## Ag2CdZrS4 (I-42m, No. 121), under biaxial strain of -1.5% in the (100) plane
vdW-DF-C09 results
remark: doubtful: this method may have relaxed the cell to another structure than the given one
theoretical band gap: 1.28 eV

## wurtzite ZnTe, shear strain of +3.38% between the [1-100] and [11-20] directions
HSE results
theoretical band gap: 2.10 eV
observed: ZnTe (P63mc): band gap = 2.3 eV (nanostructure, micro-photoluminescence of single nanowires at room temperature)

## GaAlBP3 (P3m1, No. 156)
DSH results
theoretical band gap: 1.75 eV

## FeGa (P6/mmm, No. 191)
HSE results
theoretical band gap: 0.00 eV

## In3GaAsSb3 (Pm)
HSE results
theoretical band gap: 0.00 eV

## PdIn2 (I4/mcm, No. 140), under biaxial strain of -0.8% in the (100) plane
vdW-DF-cx results
theoretical band gap: 0.00 eV

## Ge2Bi2Te5 (R3m, No. 160)
HSE results
theoretical band gap: 0.45 eV

## InGa5PSb5 (P3m1, No. 156), cell parameters taken from InGa5PAs5
HSE results
theoretical band gap: 0.00 eV

## CoCu2Al (Pmmm, No. 47)
DFT-LDA results
theoretical band gap: 0.00 eV

## Nb5V (C2/m)
r2SCAN+SOC results
theoretical band gap: 0.00 eV

## cubic antiperovskite Mg3NAs
r²SCAN results
theoretical band gap: 2.06 eV

## HfZrTiS6 (R3, No. 146)
optB86b-vdW results
theoretical band gap: 0.52 eV